First-principles data

monoclinic YbLu2Te4 (ytterbium lutetium telluride) [P2/m, #10] by r²SCAN+rVV10 -> atomic volume 32 Å3/atom
orthorhombic WBr2Cl2 [Cmmm, #65] by r²SCAN+U+rVV10 -> atomic volume 27 Å3/atom
tetragonal Sc2CoSb4 (scandium cobalt antimonide) [P-4m2, #115] by PBE -> atomic volume 23 Å3/atom
hexagonal KZnAs (potassium zinc arsenide) [P63/mmc, #194] by r2SCAN -> atomic volume 26 Å3/atom [experimental value: volume 26.43 Å³/atom (diffraction)]
tetragonal ordered Cs2SbI1.5Cl4.5 [P4mm, #99] by HSEsol -> atomic volume 35 Å3/atom
rhombohedral bismuth telluride [R-3m, #166] by PBE -> atomic volume 37 Å3/atom [experimental value: volume 33.87 Å³/atom (diffraction)]
triclinic Li2ZnIn2S5 (lithium zinc indium sulfide) [P-1, #2] by LDA -> atomic volume 17 Å3/atom
monoclinic LiGd2AsO6 [P21/c, #14] by PBE -> atomic volume 11 Å3/atom
LaPdAuSn2 [P4/nmm] by r2SCAN -> atomic volume 23 Å3/atom
MnFeSe2 [Pccm] by r²SCAN+rVV10 -> atomic volume 22 Å3/atom
orthorhombic KPdCl3 (potassium palladium chloride) [Pnma, #62] by r2SCAN -> atomic volume 24 Å3/atom
rhombohedral CsAl2F6 (cesium aluminum fluoride) [R-3m, #166] by r2SCAN -> atomic volume 15 Å3/atom
Zr5Pt3O [P63/mcm] by r2SCAN -> atomic volume 17 Å3/atom
NaRuIrO6 [P312] by r²SCAN+rVV10 -> atomic volume 12 Å3/atom
monoclinic barium pernitride [C2/c, #15] by r²SCAN+rVV10 -> atomic volume 18 Å3/atom [experimental value: volume 18.37 Å³/atom (295 K, diffraction)]
Cs3FeO4 [Cmm2] by r²SCAN+U -> atomic volume 46 Å3/atom